| Compound | Symmetry | Case | Method | Remark | Result | observed |
|---|---|---|---|---|---|---|
| cadmium chromium selenide spinel | - | - | GGA-PBE | - | formation energy -0.56 eV/atom | - |
| TiNb2TaC4 | P2/m | +3.6% uniaxial strain along [010] | r²SCAN | - | density of states within about 0.2 eV of the Fermi level 0.340 states/eV per atom; energy relative to the unstrained cell 21.10 meV/atom; uniaxial stress, positive in tension 16.35 GPa | - |
| CdPdO2 | P4/mmm | - | MACE-MPA-0 (machine-learned potential) | without LO-TO splitting | highest zone-center phonon 573 cm-1 | - |
| Li4Mg2PbSn | R-3m | -3% uniaxial strain along [0001] | MACE-MPA-0 (machine-learned potential) | - | energy relative to the unstrained cell 4.296 meV/atom; uniaxial stress, positive in tension -2.534 GPa | - |
| Bi2TiFeO6 | Amm2 | -3% biaxial strain in the (001) plane | GGA-PBE | - | largest spin moment on one atom 3.381 μB; energy relative to the unstrained cell 16.88 meV/atom; mean in-plane stress, positive in tension -5.542 GPa | - |
| cubic ZrO2 | Fm-3m | - | GW (G0W0@PBE) | - | calculated band gap 4.78 eV | band gap 5.8 eV (cubic fluorite, indirect) |
| Fe5Pt3 | Cmmm | on the lattice of Fe5Co3 | GGA-PBE | - | mean distance to the nearest neighbour 2.428 Å; mean distance from the Pt site to its 8 nearest neighbours 2.479 Å | - |
| ordered Ta0.5Nb0.5P | Imm2 | -2.4% biaxial strain in the (010) plane | GGA-PBE | without LO-TO splitting | highest zone-center phonon 405 cm-1 | - |
| TlGaSSe | - | sheet | HSE | doubtful | electron affinity 5.11 eV | - |
| CoPd2NiGe4 | Pm | -0.75% uniaxial strain along [001] | AM05 | - | density of states within about 0.2 eV of the Fermi level 0.312 states/eV per atom | - |
| YBCO (YBa2Cu3O7) | - | +2% uniaxial strain along [100] | GGA-PBEsol | - | lattice constant a 3.882 Å; lattice constant b 3.836 Å; lattice constant c 11.49 Å; density 6.468 g/cm³; mean distance to the nearest neighbour 2.082 Å; shortest distance from Ba to its first shell of neighbours 2.739 Å | YBa2Cu3O7 (Pmmm): a = 3.814, b = 3.881, c = 11.639 Å (diffraction, on the paper's own axes); unstrained YBa2Cu3O7 (Pmmm): density 6.38 g/cm³ (300 K, oxygen content 7-y, X-ray density) |
| Zn6S5Se | P3m1 | - | HSE06@PBE | - | calculated band gap 2.73 eV | - |